Relaxed structures from a DFT study of P on S's site in Sb2S3 (Pnma)

They can include metastable forms and reference structures, such as a clean host or a free molecule. Learned potentials proposed many of the starting structures, and made any amorphous part.

A periodic cell (PS35Sb24, charge +5), relaxed in HSE06:
60
Lattice="0 0 -11.2231 0 -11.4668 0 -11.522 0 0" pbc="T T T"
Sb -3.788 -10.293 -11.216
Sb -11.478 -10.756 -11.026
Sb -5.751 -7.054 -10.694
Sb -9.613 -6.937 -10.307
Sb -1.888 -6.919 -10.282
S -5.801 -1.444 -10.231
S -9.645 -1.59 -10.12
S -1.955 -1.535 -10.112
S -9.732 -9.269 -9.594
S -1.783 -9.247 -9.573
S -5.745 -9.168 -9.491
Sb -7.656 -2.689 -9.101
Sb -3.917 -2.666 -9.107
S -7.816 -6.327 -8.757
S -3.698 -6.305 -8.744
Sb -0.048 -2.594 -8.728
S -11.506 -6.298 -8.607
S -7.643 -0.717 -7.374
S -3.926 -0.707 -7.368
S -0.027 -0.58 -7.318
Sb -7.675 -8.312 -7.184
Sb -3.812 -8.313 -7.209
Sb -11.503 -8.352 -7.101
S -9.624 -3.465 -6.609
S -1.944 -3.466 -6.597
S -5.758 -3.612 -6.419
S -5.745 -7.177 -6.044
S -9.583 -7.253 -5.863
S -1.897 -7.269 -5.867
Sb -5.792 -1.148 -5.777
Sb -9.634 -1.197 -5.589
Sb -1.946 -1.187 -5.589
Sb -0.009 -4.449 -5.167
Sb -7.543 -4.599 -4.851
Sb -3.972 -4.594 -4.852
S -0.005 -10.109 -4.609
S -7.738 -10.028 -4.482
S -3.777 -10.016 -4.485
S -0.018 -2.311 -3.958
S -7.806 -2.437 -3.759
S -3.72 -2.438 -3.73
Sb -9.651 -8.912 -3.435
Sb -1.868 -8.894 -3.431
Sb -5.753 -8.966 -3.161
S -5.763 -5.21 -3.078
S -9.806 -5.227 -2.889
S -1.721 -5.248 -2.862
S -5.743 -10.972 -1.736
P -11.513 -5.871 -1.745
Sb -9.488 -3.025 -1.654
Sb -2.031 -3.029 -1.667
S -9.71 -10.819 -1.645
S -1.762 -10.784 -1.635
Sb -5.762 -3.101 -1.596
S -7.639 -8.055 -0.991
S -3.857 -8.047 -1
S -7.667 -4.2 -0.36
S -3.847 -4.19 -0.359
S -11.48 -4.302 -0.333
Sb -7.656 -10.314 -0.005

A periodic cell (PS35Sb24, charge +4, net moment 1 μB), relaxed in HSE06:
60
Lattice="0 0 -11.2231 0 -11.4668 0 -11.522 0 0" pbc="T T T"
Sb -7.675 -10.301 -11.185
Sb -3.836 -10.302 -11.205
Sb -5.754 -7.048 -10.698
Sb -9.6 -6.988 -10.245
Sb -1.896 -6.967 -10.231
S -5.798 -1.438 -10.229
S -9.634 -1.525 -10.136
S -1.947 -1.489 -10.129
S -5.757 -9.173 -9.512
S -9.595 -9.254 -9.409
S -1.921 -9.229 -9.399
Sb -7.675 -2.682 -9.12
Sb -3.893 -2.654 -9.116
S -7.766 -6.273 -8.754
Sb -0.036 -2.536 -8.787
S -3.735 -6.263 -8.741
S -11.511 -6.301 -8.57
S -7.636 -0.718 -7.369
S -3.919 -0.701 -7.37
S -0.018 -0.567 -7.311
Sb -7.668 -8.253 -7.169
Sb -3.811 -8.263 -7.187
Sb -11.495 -8.364 -7.105
S -9.615 -3.471 -6.611
S -1.942 -3.469 -6.604
S -5.749 -3.607 -6.412
S -5.745 -7.088 -5.981
S -9.587 -7.257 -5.858
S -1.891 -7.286 -5.854
Sb -5.782 -1.142 -5.774
Sb -9.627 -1.206 -5.587
Sb -1.923 -1.193 -5.595
Sb -0.001 -4.465 -5.189
Sb -7.531 -4.619 -4.855
Sb -3.969 -4.612 -4.858
S -0.009 -10.154 -4.603
S -7.707 -10.025 -4.526
S -3.833 -10.009 -4.538
S -0.015 -2.324 -3.973
S -7.811 -2.448 -3.756
S -3.702 -2.45 -3.722
Sb -9.637 -9.014 -3.377
Sb -1.9 -9.013 -3.373
Sb -5.763 -8.967 -3.187
S -5.757 -5.2 -3.068
S -1.709 -5.261 -2.862
S -9.802 -5.226 -2.9
S -9.613 -10.958 -1.742
S -5.755 -10.961 -1.721
S -1.909 -10.971 -1.75
P -11.501 -5.887 -1.748
Sb -9.492 -3.027 -1.653
Sb -2.02 -3.034 -1.678
Sb -5.758 -3.082 -1.611
S -7.668 -8.063 -0.987
S -3.842 -8.067 -1.004
S -7.66 -4.189 -0.367
S -3.847 -4.173 -0.364
S -11.468 -4.33 -0.322
Sb -11.519 -10.454 -0.084

A periodic cell (PS35Sb24, charge +3), relaxed in HSE06:
60
Lattice="0 0 -11.2231 0 -11.4668 0 -11.522 0 0" pbc="T T T"
Sb -7.691 -10.323 -11.172
Sb -3.869 -10.333 -11.202
Sb -5.77 -7.05 -10.643
Sb -9.623 -7.07 -10.295
Sb -1.897 -7.042 -10.28
S -5.791 -1.455 -10.22
S -9.608 -1.506 -10.135
S -1.953 -1.469 -10.127
S -5.765 -9.2 -9.507
S -9.597 -9.297 -9.385
S -1.94 -9.257 -9.359
Sb -7.676 -2.695 -9.115
Sb -3.877 -2.659 -9.099
S -7.759 -6.281 -8.799
S -3.763 -6.279 -8.777
Sb -0.03 -2.501 -8.817
S -11.512 -6.322 -8.606
S -7.631 -0.717 -7.371
S -3.913 -0.696 -7.376
S -0.01 -0.546 -7.313
Sb -3.806 -8.245 -7.172
Sb -11.504 -8.331 -7.1
Sb -7.688 -8.221 -7.149
S -9.606 -3.461 -6.609
S -1.936 -3.457 -6.607
S -5.741 -3.584 -6.403
S -5.76 -7.055 -5.967
S -1.901 -7.256 -5.86
S -9.593 -7.215 -5.86
Sb -5.774 -1.108 -5.76
Sb -9.624 -1.191 -5.592
Sb -1.908 -1.182 -5.599
Sb -11.512 -4.459 -5.195
Sb -7.525 -4.606 -4.853
Sb -3.966 -4.6 -4.865
S -0.008 -10.172 -4.566
S -7.675 -10.019 -4.565
S -3.872 -10.009 -4.578
S -0.009 -2.312 -3.981
S -7.801 -2.43 -3.752
S -3.689 -2.439 -3.717
Sb -9.649 -9.105 -3.259
Sb -1.892 -9.113 -3.246
Sb -5.766 -8.993 -3.247
S -5.75 -5.184 -3.069
S -9.787 -5.196 -2.927
S -1.699 -5.243 -2.872
P -11.487 -5.871 -1.759
S -1.949 -11.071 -1.747
S -9.6 -11.041 -1.732
S -5.764 -10.969 -1.725
Sb -9.484 -3.01 -1.653
Sb -2.009 -3.019 -1.676
Sb -5.745 -3.07 -1.609
S -7.701 -8.091 -0.971
S -3.82 -8.099 -0.98
S -7.651 -4.183 -0.375
S -3.836 -4.17 -0.371
S -11.452 -4.324 -0.319
Sb -0.021 -10.191 -0.187

A periodic cell (PS35Sb24, charge +2, net moment 1 μB), relaxed in HSE06:
60
Lattice="0 0 -11.2231 0 -11.4668 0 -11.522 0 0" pbc="T T T"
Sb -5.742 -7.004 -10.636
Sb -9.581 -6.924 -10.294
Sb -1.899 -6.926 -10.278
S -5.789 -1.418 -10.186
S -9.581 -1.439 -10.085
S -1.992 -1.413 -10.066
S -5.747 -9.126 -9.455
S -9.604 -9.199 -9.444
S -1.902 -9.198 -9.428
Sb -7.66 -2.584 -8.988
Sb -3.903 -2.574 -8.99
Sb -0.026 -2.519 -8.849
S -7.773 -6.253 -8.725
S -3.715 -6.256 -8.718
S -11.507 -6.29 -8.575
Sb -7.651 -8.3 -7.259
Sb -3.829 -8.316 -7.266
S -7.615 -0.691 -7.27
S -3.933 -0.688 -7.268
S -0.013 -0.572 -7.267
Sb -11.488 -8.376 -7.192
S -9.591 -3.485 -6.583
S -1.948 -3.491 -6.577
S -5.764 -3.601 -6.435
S -5.739 -7.149 -6.042
S -9.58 -7.288 -5.89
S -1.878 -7.308 -5.877
Sb -5.784 -1.208 -5.579
Sb -9.633 -1.244 -5.541
Sb -1.927 -1.244 -5.544
Sb -0.011 -4.516 -5.082
Sb -7.597 -4.608 -4.886
Sb -3.963 -4.619 -4.888
S -0.004 -10.063 -4.555
S -7.665 -10.049 -4.579
S -3.866 -10.023 -4.605
S -0.01 -2.351 -3.923
S -7.777 -2.455 -3.781
S -3.755 -2.469 -3.773
Sb -9.616 -8.834 -3.506
Sb -1.905 -8.809 -3.532
Sb -5.758 -8.97 -3.315
S -5.769 -5.242 -3.082
S -9.855 -5.282 -2.924
S -1.651 -5.304 -2.934
P -11.507 -6.494 -2.325
S -5.753 -10.927 -1.763
S -9.619 -10.833 -1.778
S -1.91 -10.843 -1.788
Sb -5.754 -3.189 -1.617
Sb -9.653 -3.189 -1.416
Sb -1.854 -3.191 -1.433
S -7.655 -7.992 -0.962
S -3.848 -7.991 -0.972
S -7.676 -4.25 -0.285
S -3.821 -4.247 -0.291
Sb -0.022 -10.42 -0.126
Sb -7.726 -10.272 -0.053
Sb -3.805 -10.276 -0.074
S -11.518 -4.204 -0.073

A periodic cell (PS35Sb24, charge +1), relaxed in HSE06:
60
Lattice="0 0 -11.2231 0 -11.4668 0 -11.522 0 0" pbc="T T T"
Sb -7.819 -10.171 -11.071
Sb -0.391 -10.485 -10.893
Sb -9.645 -6.973 -10.644
Sb -5.813 -6.889 -10.49
Sb -2.013 -6.958 -10.27
S -9.586 -1.479 -10.17
S -5.766 -1.462 -10.173
S -1.949 -1.524 -10.16
S -5.801 -9.159 -9.498
S -2.03 -9.267 -9.396
S -9.591 -9.123 -9.423
Sb -3.878 -2.552 -8.892
Sb -11.506 -2.549 -8.888
Sb -7.682 -2.543 -8.907
S -3.788 -6.348 -8.68
S -0.062 -6.302 -8.727
S -7.645 -6.224 -8.75
S -7.658 -0.555 -7.391
S -3.829 -0.559 -7.376
S -11.514 -0.55 -7.401
Sb -7.597 -8.243 -7.349
Sb -0.061 -8.268 -7.205
Sb -3.805 -8.342 -6.943
S -9.579 -3.428 -6.634
S -5.731 -3.425 -6.6
S -1.892 -3.422 -6.617
S -9.579 -7.18 -6.036
S -1.881 -7.173 -5.862
S -5.711 -7.15 -5.948
Sb -9.572 -1.186 -5.667
Sb -5.729 -1.178 -5.637
Sb -1.913 -1.187 -5.643
Sb -11.508 -4.514 -4.861
Sb -7.643 -4.514 -4.859
Sb -3.821 -4.529 -4.873
S -11.479 -9.957 -4.58
S -7.676 -10.038 -4.619
S -3.845 -9.962 -4.514
S -11.502 -2.28 -3.892
S -7.661 -2.28 -3.894
S -3.81 -2.282 -3.902
Sb -9.529 -8.65 -3.789
Sb -5.746 -8.935 -3.314
Sb -1.753 -8.938 -3.081
S -9.568 -5.16 -3.139
S -5.729 -5.176 -3.143
S -1.887 -5.194 -3.142
S -5.895 -10.931 -1.8
S -1.967 -11.016 -1.686
S -9.881 -10.274 -1.625
Sb -9.561 -3.214 -1.572
Sb -5.707 -3.223 -1.578
Sb -1.875 -3.241 -1.594
P -11.122 -8.582 -1.149
S -3.883 -8.103 -1.027
S -7.673 -7.94 -0.894
S -11.468 -4.309 -0.344
S -7.626 -4.299 -0.34
S -3.788 -4.322 -0.334
Sb -4.078 -10.363 -0.139

A periodic cell (PS35Sb24, net moment 1 μB), relaxed in HSE06:
60
Lattice="0 0 -11.2231 0 -11.4668 0 -11.522 0 0" pbc="T T T"
Sb -3.877 -10.258 -11.221
Sb -1.811 -6.938 -10.65
Sb -9.594 -7.053 -10.511
Sb -5.721 -6.884 -10.401
S -5.783 -1.452 -10.154
S -1.948 -1.456 -10.151
S -9.612 -1.453 -10.145
S -9.601 -9.239 -9.464
S -5.767 -9.166 -9.506
S -1.929 -9.113 -9.508
Sb -7.699 -2.533 -8.908
Sb -3.858 -2.529 -8.902
Sb -0.019 -2.522 -8.897
S -11.457 -6.276 -8.818
S -7.707 -6.289 -8.762
S -3.935 -6.21 -8.712
S -7.682 -0.569 -7.352
S -3.854 -0.557 -7.357
S -0.012 -0.551 -7.361
Sb -7.693 -8.264 -7.179
Sb -3.85 -8.189 -7.244
Sb -0.002 -8.221 -7.245
S -9.607 -3.432 -6.602
S -5.752 -3.438 -6.579
S -1.924 -3.434 -6.601
S -9.598 -7.18 -5.958
S -1.911 -7.139 -5.989
S -5.8 -7.189 -5.915
Sb -9.609 -1.194 -5.621
Sb -5.777 -1.185 -5.617
Sb -1.929 -1.189 -5.637
Sb -11.514 -4.55 -4.852
Sb -7.669 -4.549 -4.865
Sb -3.842 -4.544 -4.861
S -7.67 -10.034 -4.565
S -0.018 -10.013 -4.552
S -3.84 -9.976 -4.54
S -7.693 -2.302 -3.889
S -3.837 -2.311 -3.868
S -0.003 -2.307 -3.88
Sb -9.619 -8.957 -3.283
Sb -5.775 -8.94 -3.326
Sb -1.89 -8.976 -3.25
S -9.596 -5.191 -3.125
S -5.761 -5.181 -3.129
S -1.908 -5.195 -3.116
S -9.614 -10.947 -1.767
S -5.763 -10.91 -1.757
S -1.92 -10.948 -1.744
Sb -9.589 -3.222 -1.591
Sb -5.755 -3.211 -1.59
Sb -1.907 -3.22 -1.594
P -11.5 -7.958 -1.066
S -7.717 -8.055 -1.006
S -3.819 -8.035 -1.016
S -11.496 -4.284 -0.321
S -7.676 -4.293 -0.331
S -3.839 -4.274 -0.339
Sb -7.699 -10.307 -0.05
Sb -0.026 -10.286 -0.019

A periodic cell (PS35Sb24, charge -1), relaxed in HSE06:
60
Lattice="0 0 -11.2231 0 -11.4668 0 -11.522 0 0" pbc="T T T"
Sb -0.005 -10.297 -11.197
Sb -9.692 -6.988 -10.711
Sb -1.827 -6.98 -10.699
Sb -5.753 -6.841 -10.292
S -9.612 -1.474 -10.135
S -5.784 -1.468 -10.139
S -1.955 -1.471 -10.136
S -5.759 -9.153 -9.481
S -9.582 -9.127 -9.512
S -1.931 -9.131 -9.515
Sb -7.701 -2.553 -8.892
Sb -3.862 -2.55 -8.895
Sb -0.021 -2.536 -8.881
S -11.517 -6.258 -8.847
S -7.61 -6.203 -8.678
S -3.889 -6.211 -8.683
S -7.687 -0.573 -7.358
S -3.859 -0.57 -7.359
S -0.013 -0.552 -7.363
Sb -11.5 -8.168 -7.277
Sb -7.657 -8.172 -7.21
Sb -3.821 -8.178 -7.2
S -9.608 -3.428 -6.597
S -5.763 -3.434 -6.577
S -1.919 -3.428 -6.597
S -9.597 -7.14 -5.958
S -1.881 -7.134 -5.958
S -5.732 -7.213 -5.839
Sb -9.612 -1.182 -5.622
Sb -5.777 -1.173 -5.616
Sb -1.939 -1.181 -5.625
Sb -7.665 -4.55 -4.867
Sb -11.518 -4.548 -4.85
Sb -3.849 -4.547 -4.868
S -7.689 -10.066 -4.56
S -3.866 -10.062 -4.554
S -0.017 -10.017 -4.536
S -7.698 -2.302 -3.891
S -3.834 -2.301 -3.888
S -0.004 -2.3 -3.88
Sb -5.78 -8.996 -3.343
Sb -9.63 -8.984 -3.248
Sb -1.924 -8.984 -3.247
S -9.595 -5.182 -3.116
S -5.756 -5.158 -3.127
S -1.915 -5.18 -3.115
S -9.612 -10.968 -1.738
S -1.914 -10.964 -1.732
S -5.762 -10.945 -1.738
Sb -9.58 -3.204 -1.589
Sb -5.748 -3.181 -1.586
Sb -1.911 -3.203 -1.592
P 0.001 -8.033 -1.069
S -7.702 -8.059 -1.045
S -3.822 -8.057 -1.036
S -11.505 -4.273 -0.334
S -7.652 -4.271 -0.345
S -3.838 -4.269 -0.346
Sb -7.685 -10.27 -0.032
Sb -3.848 -10.266 -0.02

A periodic cell (PS35Sb24, charge +5), relaxed in DD-RSH-CAM:
60
Lattice="0 0 -11.2231 0 -11.4668 0 -11.522 0 0" pbc="T T T"
Sb -3.788 -10.298 -11.216
Sb -11.476 -10.751 -11.036
Sb -5.75 -7.041 -10.68
Sb -9.61 -6.939 -10.312
Sb -1.89 -6.92 -10.291
S -5.804 -1.444 -10.233
S -9.657 -1.59 -10.135
S -1.946 -1.535 -10.124
S -9.725 -9.278 -9.589
S -1.789 -9.25 -9.563
S -5.744 -9.168 -9.486
Sb -7.664 -2.694 -9.106
Sb -3.914 -2.669 -9.113
S -7.811 -6.324 -8.759
S -3.701 -6.303 -8.748
Sb -0.048 -2.606 -8.714
S -11.508 -6.288 -8.611
S -7.652 -0.726 -7.373
S -3.921 -0.717 -7.365
S -0.028 -0.569 -7.33
Sb -7.678 -8.315 -7.179
Sb -3.809 -8.315 -7.208
Sb -11.5 -8.349 -7.112
S -9.623 -3.471 -6.607
S -1.947 -3.47 -6.595
S -5.758 -3.61 -6.428
S -5.745 -7.176 -6.043
S -9.584 -7.252 -5.858
S -1.892 -7.272 -5.866
Sb -5.796 -1.148 -5.769
Sb -9.644 -1.2 -5.588
Sb -1.942 -1.187 -5.587
Sb -0.008 -4.454 -5.14
Sb -7.548 -4.599 -4.85
Sb -3.967 -4.594 -4.852
S -0.004 -10.109 -4.619
S -7.734 -10.032 -4.489
S -3.777 -10.019 -4.494
S -0.02 -2.311 -3.933
S -7.8 -2.425 -3.763
S -3.728 -2.426 -3.735
Sb -9.647 -8.912 -3.446
Sb -1.868 -8.894 -3.439
Sb -5.752 -8.958 -3.158
S -5.763 -5.205 -3.074
S -9.8 -5.23 -2.892
S -1.727 -5.248 -2.865
S -5.741 -10.973 -1.737
S -9.71 -10.824 -1.651
P -11.514 -5.856 -1.743
Sb -9.483 -3.031 -1.652
Sb -2.033 -3.032 -1.66
S -1.76 -10.789 -1.639
Sb -5.762 -3.104 -1.592
S -7.643 -8.054 -0.992
S -3.85 -8.046 -1
S -11.481 -4.285 -0.334
S -7.665 -4.202 -0.349
S -3.848 -4.191 -0.347
Sb -7.658 -10.317 -0.004

A periodic cell (PS35Sb24, charge +4, net moment 1 μB), relaxed in DD-RSH-CAM:
60
Lattice="0 0 -11.2231 0 -11.4668 0 -11.522 0 0" pbc="T T T"
Sb -7.676 -10.302 -11.185
Sb -3.836 -10.303 -11.206
Sb -5.755 -7.042 -10.692
Sb -9.6 -6.99 -10.251
Sb -1.896 -6.967 -10.236
S -5.801 -1.436 -10.233
S -9.638 -1.523 -10.142
S -1.946 -1.485 -10.134
S -5.756 -9.173 -9.51
S -9.598 -9.258 -9.408
S -1.919 -9.232 -9.398
Sb -7.676 -2.686 -9.123
Sb -3.894 -2.656 -9.12
S -7.766 -6.271 -8.756
Sb -0.037 -2.539 -8.783
S -3.736 -6.262 -8.743
S -11.51 -6.3 -8.571
S -7.639 -0.717 -7.37
S -3.918 -0.7 -7.372
S -0.018 -0.564 -7.312
Sb -7.667 -8.256 -7.169
Sb -3.81 -8.267 -7.187
Sb -11.494 -8.368 -7.106
S -9.614 -3.475 -6.612
S -1.944 -3.472 -6.604
S -5.749 -3.61 -6.417
S -5.745 -7.087 -5.981
S -9.586 -7.256 -5.855
S -1.89 -7.287 -5.851
Sb -5.783 -1.143 -5.773
Sb -9.626 -1.207 -5.587
Sb -1.926 -1.194 -5.594
Sb -0.001 -4.469 -5.179
Sb -7.533 -4.619 -4.856
Sb -3.967 -4.61 -4.859
S -0.01 -10.154 -4.608
S -7.706 -10.026 -4.528
S -3.834 -10.009 -4.541
S -0.015 -2.322 -3.967
S -7.806 -2.442 -3.756
S -3.707 -2.443 -3.722
Sb -9.638 -9.008 -3.382
Sb -1.899 -9.007 -3.377
Sb -5.763 -8.962 -3.187
S -5.757 -5.2 -3.066
S -1.71 -5.264 -2.861
S -9.801 -5.23 -2.9
S -1.907 -10.972 -1.75
S -9.615 -10.957 -1.742
S -5.755 -10.962 -1.723
P -11.501 -5.885 -1.743
Sb -9.493 -3.024 -1.651
Sb -2.016 -3.03 -1.675
Sb -5.757 -3.078 -1.612
S -7.671 -8.06 -0.988
S -3.839 -8.064 -1.005
S -7.66 -4.19 -0.362
S -3.845 -4.174 -0.36
S -11.466 -4.326 -0.318
Sb -11.519 -10.475 -0.075

A periodic cell (PS35Sb24, charge +3), relaxed in DD-RSH-CAM:
60
Lattice="0 0 -11.2231 0 -11.4668 0 -11.522 0 0" pbc="T T T"
Sb -7.687 -10.33 -11.174
Sb -3.868 -10.333 -11.202
Sb -5.767 -7.042 -10.627
Sb -9.623 -7.078 -10.293
Sb -1.905 -7.05 -10.271
S -9.611 -1.514 -10.152
S -5.793 -1.452 -10.222
S -1.95 -1.471 -10.139
S -5.766 -9.206 -9.507
S -9.594 -9.311 -9.379
S -1.942 -9.273 -9.355
Sb -7.678 -2.7 -9.12
Sb -3.877 -2.664 -9.106
S -7.754 -6.278 -8.802
S -3.772 -6.266 -8.776
Sb -0.029 -2.505 -8.811
S -11.515 -6.317 -8.607
S -7.639 -0.724 -7.371
S -3.908 -0.705 -7.376
S -0.011 -0.535 -7.325
Sb -3.799 -8.246 -7.175
Sb -11.504 -8.339 -7.107
Sb -7.692 -8.224 -7.148
S -9.603 -3.466 -6.608
S -1.939 -3.46 -6.607
S -5.742 -3.584 -6.414
S -5.758 -7.059 -5.967
S -1.896 -7.259 -5.854
S -9.597 -7.214 -5.858
Sb -5.778 -1.109 -5.754
Sb -9.632 -1.191 -5.593
Sb -1.908 -1.182 -5.599
Sb -11.511 -4.463 -5.165
Sb -7.534 -4.607 -4.852
Sb -3.962 -4.598 -4.866
S -0.008 -10.167 -4.575
S -7.67 -10.02 -4.569
S -3.873 -10.01 -4.586
S -0.011 -2.311 -3.957
S -7.793 -2.418 -3.757
S -3.697 -2.427 -3.722
Sb -9.644 -9.099 -3.274
Sb -1.898 -9.109 -3.26
Sb -5.763 -8.987 -3.246
S -5.751 -5.18 -3.067
S -9.78 -5.198 -2.933
S -1.704 -5.243 -2.874
P -11.489 -5.858 -1.755
S -1.942 -11.069 -1.749
S -9.605 -11.039 -1.736
S -5.761 -10.968 -1.727
Sb -9.478 -3.015 -1.65
Sb -2.009 -3.02 -1.665
Sb -5.744 -3.072 -1.607
S -7.705 -8.092 -0.97
S -3.813 -8.095 -0.983
S -7.647 -4.179 -0.365
S -3.836 -4.169 -0.362
S -11.452 -4.307 -0.32
Sb -0.019 -10.184 -0.184

A periodic cell (PS35Sb24, charge +2, net moment 1 μB), relaxed in DD-RSH-CAM:
60
Lattice="0 0 -11.2231 0 -11.4668 0 -11.522 0 0" pbc="T T T"
Sb -5.742 -6.999 -10.633
Sb -9.582 -6.925 -10.3
Sb -1.897 -6.926 -10.283
S -5.791 -1.414 -10.191
S -9.583 -1.437 -10.09
S -1.991 -1.41 -10.069
S -5.747 -9.129 -9.454
S -9.605 -9.203 -9.443
S -1.901 -9.201 -9.427
Sb -7.659 -2.587 -8.991
Sb -3.906 -2.575 -8.993
Sb -0.027 -2.523 -8.85
S -7.773 -6.252 -8.724
S -3.715 -6.255 -8.718
S -11.507 -6.288 -8.575
Sb -7.65 -8.304 -7.258
Sb -3.827 -8.32 -7.265
S -7.615 -0.689 -7.272
S -3.933 -0.684 -7.27
S -0.013 -0.571 -7.269
Sb -11.487 -8.379 -7.193
S -9.59 -3.488 -6.585
S -1.95 -3.494 -6.578
S -5.763 -3.603 -6.439
S -5.738 -7.147 -6.039
S -9.579 -7.285 -5.889
S -1.876 -7.306 -5.876
Sb -5.784 -1.207 -5.575
Sb -9.631 -1.243 -5.541
Sb -1.928 -1.243 -5.545
Sb -0.011 -4.518 -5.08
Sb -7.597 -4.61 -4.887
Sb -3.962 -4.621 -4.889
S -7.667 -10.05 -4.581
S -0.004 -10.068 -4.56
S -3.866 -10.024 -4.609
S -0.01 -2.349 -3.922
S -7.776 -2.451 -3.78
S -3.756 -2.467 -3.771
Sb -9.621 -8.829 -3.509
Sb -1.901 -8.806 -3.535
Sb -5.758 -8.967 -3.317
S -5.769 -5.244 -3.08
S -9.853 -5.284 -2.919
S -1.652 -5.308 -2.931
P -11.506 -6.49 -2.314
S -5.753 -10.929 -1.765
S -9.624 -10.833 -1.778
S -1.906 -10.845 -1.787
Sb -5.753 -3.186 -1.617
Sb -9.653 -3.181 -1.412
Sb -1.853 -3.181 -1.432
S -7.656 -7.991 -0.963
S -3.847 -7.989 -0.973
S -7.676 -4.25 -0.282
S -3.818 -4.245 -0.288
Sb -0.023 -10.435 -0.115
Sb -7.726 -10.273 -0.053
Sb -3.806 -10.277 -0.072
S -11.518 -4.206 -0.072

A periodic cell (PS35Sb24, charge +1), relaxed in DD-RSH-CAM:
60
Lattice="0 0 -11.2231 0 -11.4668 0 -11.522 0 0" pbc="T T T"
Sb -7.819 -10.174 -11.073
Sb -0.389 -10.489 -10.891
Sb -9.642 -6.966 -10.639
Sb -5.811 -6.888 -10.491
Sb -2.012 -6.96 -10.273
S -9.587 -1.477 -10.174
S -5.766 -1.46 -10.177
S -1.949 -1.523 -10.163
S -5.801 -9.161 -9.496
S -2.034 -9.27 -9.391
S -9.592 -9.123 -9.421
Sb -11.506 -2.554 -8.889
Sb -3.878 -2.556 -8.893
Sb -7.682 -2.546 -8.908
S -3.789 -6.345 -8.678
S -0.063 -6.297 -8.725
S -7.646 -6.22 -8.748
S -7.658 -0.554 -7.393
S -3.828 -0.557 -7.377
S -11.514 -0.549 -7.403
Sb -7.598 -8.245 -7.349
Sb -0.06 -8.269 -7.205
Sb -3.804 -8.344 -6.939
S -9.578 -3.431 -6.635
S -5.731 -3.428 -6.601
S -1.892 -3.424 -6.617
S -9.577 -7.174 -6.036
S -1.879 -7.17 -5.858
S -5.712 -7.146 -5.945
Sb -9.572 -1.184 -5.666
Sb -5.729 -1.176 -5.637
Sb -1.913 -1.185 -5.643
Sb -11.507 -4.516 -4.862
Sb -7.643 -4.516 -4.859
Sb -3.82 -4.531 -4.874
S -11.481 -9.96 -4.587
S -7.678 -10.041 -4.623
S -3.848 -9.967 -4.517
S -11.503 -2.277 -3.892
S -7.661 -2.278 -3.893
S -3.81 -2.279 -3.901
Sb -9.532 -8.649 -3.79
Sb -5.749 -8.933 -3.316
Sb -1.755 -8.94 -3.083
S -9.567 -5.161 -3.137
S -5.729 -5.178 -3.141
S -1.886 -5.195 -3.141
S -5.896 -10.933 -1.801
S -1.97 -11.022 -1.688
S -9.885 -10.274 -1.626
Sb -9.56 -3.21 -1.571
Sb -5.705 -3.22 -1.576
Sb -1.873 -3.237 -1.593
P -11.12 -8.58 -1.154
S -3.882 -8.1 -1.029
S -7.673 -7.938 -0.894
S -11.466 -4.311 -0.341
S -7.624 -4.3 -0.336
S -3.786 -4.324 -0.33
Sb -4.077 -10.364 -0.136

A periodic cell (PS35Sb24, net moment 1 μB), relaxed in DD-RSH-CAM:
60
Lattice="0 0 -11.2231 0 -11.4668 0 -11.522 0 0" pbc="T T T"
Sb -3.877 -10.261 -11.221
Sb -1.817 -6.936 -10.647
Sb -9.594 -7.041 -10.515
Sb -5.725 -6.885 -10.4
S -5.784 -1.451 -10.158
S -1.95 -1.455 -10.154
S -9.612 -1.45 -10.148
S -9.601 -9.233 -9.466
S -5.766 -9.169 -9.502
S -1.93 -9.116 -9.506
Sb -7.7 -2.537 -8.91
Sb -3.859 -2.533 -8.903
Sb -0.02 -2.525 -8.899
S -11.461 -6.271 -8.817
S -7.701 -6.284 -8.754
S -3.932 -6.209 -8.71
S -7.681 -0.568 -7.354
S -3.855 -0.556 -7.359
S -0.012 -0.549 -7.363
Sb -7.691 -8.266 -7.178
Sb -3.847 -8.193 -7.24
Sb -0.001 -8.222 -7.245
S -9.607 -3.435 -6.602
S -5.751 -3.441 -6.579
S -1.923 -3.437 -6.602
S -9.598 -7.177 -5.954
S -1.91 -7.137 -5.984
S -5.796 -7.188 -5.908
Sb -9.608 -1.192 -5.621
Sb -5.777 -1.184 -5.616
Sb -1.929 -1.188 -5.637
Sb -11.513 -4.551 -4.853
Sb -7.669 -4.55 -4.866
Sb -3.841 -4.545 -4.861
S -7.671 -10.038 -4.57
S -0.019 -10.016 -4.556
S -3.842 -9.98 -4.545
S -7.693 -2.299 -3.888
S -3.836 -2.308 -3.866
S -0.003 -2.304 -3.879
Sb -9.622 -8.955 -3.284
Sb -5.776 -8.94 -3.329
Sb -1.89 -8.978 -3.248
S -9.595 -5.193 -3.123
S -5.761 -5.181 -3.127
S -1.907 -5.197 -3.113
S -9.611 -10.952 -1.77
S -5.764 -10.914 -1.758
S -1.924 -10.956 -1.746
Sb -9.588 -3.218 -1.59
Sb -5.754 -3.207 -1.588
Sb -1.906 -3.216 -1.593
P -11.5 -7.953 -1.077
S -7.715 -8.051 -1.007
S -3.822 -8.035 -1.017
S -11.495 -4.285 -0.317
S -7.675 -4.295 -0.328
S -3.838 -4.276 -0.336
Sb -7.7 -10.308 -0.048
Sb -0.026 -10.285 -0.023
